Within PET-OMat-S (machine-learned potential), YAl₂SiGe (space group P3m1) ((1+1) SL) is found to have a formation energy of -0.40 eV per atom.

Within GGA-PBEsol, NaMgAs (space group P4/nmm) is found to have an electron effective mass of 0.11 electron masses.

A two-dimensional crystal of HfSSe (2L, parallel, top-layer S over bottom-layer Se) was studied in PBE0@PBE (remark: doubtful), where its electron affinity equals 4.48 eV.

Within GGA-PBE, Be2YNbSiGe (space group P3m1) (1 + 1 superlattice) is found to have a density of states within about 0.4 eV of the Fermi level of 0.247 states/eV per atom.

Within rVV10, Au₂Bi₂PNCl₂ (space group R3m) ((2+2) SL) is found to have a density of states within about 0.4 eV of the Fermi level of 0.409 states/eV per atom.

ordered Cd₀.₅Zn₀.₅Te (space group I4̄2d) was studied in GGA-PBEsol, where its formation energy equals -0.39 eV per atom.

A two-dimensional crystal of CrPCl was studied in DFT-LDA, where its magnetic moment equals 0.67 μB per atom.

CuAu-ordered Ga2SbAs (space group P-4m2) (1 + 1 superlattice) was studied in PET-OMAD-S (machine-learned potential), where its bulk modulus equals 54 GPa.

BaSrTaSnO₆ (space group P4/mmm) ((2+2) SL) was studied in r2SCAN meta-GGA, where its density equals 7.249 g/cm³, its mean distance to the nearest neighbour equals 2.199 Å, its lattice constant a equals 4.126 Å, its lattice constant c equals 16.70 Å, its mean distance from Ba to its 12 nearest neighbours equals 2.967 Å and its mean distance from Sr to its 12 nearest neighbours equals 2.897 Å.

Within MACE-MPA-0 (machine-learned potential), KCuMnS2 (space group I-4m2) is found to have a volume of 21.7 Å³ per atom.

Within GGA-PBE, Sc₂GaN₃ (space group Immm) is found to have a formation energy of -1.22 eV per atom.

Within r²SCAN+rVV10, Ni₂AgCuSn₄ (space group P2/m) (remark: doubtful: it includes the strain energy of another functional's geometry) is found to have a formation energy of -0.10 eV per atom.

Within GGA-PBEsol, SrO₂ (space group Cmcm) is found to have an electron effective mass of 1.08 electron masses.

A two-dimensional crystal of MoS₂ was studied in DFT-LDA, where its computed smallest direct gap equals 1.805 eV.

AlGaAsSb (space group Pm) (1 + 1 superlattice) was studied in PET-OMAD-S (machine-learned potential), where its bulk modulus equals 55 GPa.

ordered Ga₀.₇₅Al₀.₂₅As (space group Amm2) was studied in r2SCAN meta-GGA, where its computed band gap equals 1.16 eV. In experiments on Ga0.75Al0.25As (alloy, F-43m), the band gap is 1.81 eV (film, 300 K, direct, reflectivity).

TaNb₃Bi₂P₂ (space group Pmm2) was studied in rSCAN, where its density of states within about 0.4 eV of the Fermi level equals 0.407 states/eV per atom.

A two-dimensional crystal of ordered In₀.₅Ga₀.₅S (2L, parallel, top-layer S over bottom-layer Ga) was studied in PBE+D3(BJ), where its lattice constant a equals 3.730 Å, its mean distance to the nearest neighbour equals 2.445 Å, its height between the outermost atoms equals 12.87 Å and its spacing of the two layers' centres equals 7.931 Å.

A two-dimensional crystal of Bi₂Te₃ (bilayer, parallel stacking, Te above subsurface Te) was studied in HSE06 hybrid DFT, where its computed band gap equals 0.87 eV.

A two-dimensional crystal of Ti₂Te₂P (bilayer, 0° twist, Te atop Te) was studied in r²SCAN+D3(BJ), where its density of states within about 0.2 eV of the Fermi level equals 0.398 states/eV per atom and its binding energy of the two layers equals 0.307 J/m².

TaWMo2As2P2 (space group Pmm2) (2 + 2 superlattice) was studied in r2SCAN meta-GGA, where its density of states within about 0.4 eV of the Fermi level equals 0.433 states/eV per atom.

Within PET-MAD-S 1.6 (machine-learned potential), HfMgZn₄ (space group F4̄3m) ((1+1) SL) is found to have a shear modulus (Hill average) of 30.70 GPa, a Young's modulus (Hill average) of 82.36 GPa, a highest zone-centre vibration of the computed cell of 274.0 cm⁻¹, a Poisson's ratio (Hill average) of 0.341, a longitudinal speed of sound in a polycrystal of 3.997 km/s and a transverse speed of sound in a polycrystal of 1.962 km/s.

α-Ti was studied in EAM (force field), where its volume equals 17.9 Å³ per atom. In the lab, it shows a volume of 17.66 Å³/atom (diffraction).

Within GGA-PBE, BaSrTi₂O₆ (space group P4mm) ((2+2) SL) is found to have a volume of 12.9 Å³ per atom.

A two-dimensional crystal of ScSbSe₂Te was studied in revTPSS (remark: doubtful), where its electron affinity equals 4.01 eV.

A two-dimensional crystal of ScGe₂SbS₅ (2L, parallel, top-layer S over bottom-layer Sc) was studied in DFT-LDA, where its computed band gap equals 0.00 eV.

Within GGA-PBE, Ti₂Pt₂GeSi (space group P4̄m2) is found to have a formation energy of -0.89 eV per atom.

Within TPSS, VCrS₄ (space group I4̄) ((1+1) SL) is found to have a computed band gap of 0.00 eV.

Within GGA-PBE, HfTiZr₂N₄ (space group Pmm2) ((1+1) SL) is found to have a density of states within about 0.4 eV of the Fermi level of 0.305 states/eV per atom.

ordered Sn₀.₅Si₀.₅ (space group R3̄m) was studied in r2SCAN meta-GGA, where its density of states within about 0.4 eV of the Fermi level equals 0.182 states/eV per atom.

Within GGA-PBE, TiTaSi₄ (space group F222) is found to have a lattice constant a of 4.817 Å, a lattice constant b of 8.339 Å, a lattice constant c of 8.620 Å, a density of 6.543 g/cm³, a mean distance to the nearest neighbour of 2.547 Å and a mean distance from Ti to its 14 nearest neighbours of 2.852 Å.

A two-dimensional crystal of SnS₂ (180°-twisted bilayer, S-on-Sn stacking) was studied in HSE06@PBE, where its electron affinity equals 5.07 eV.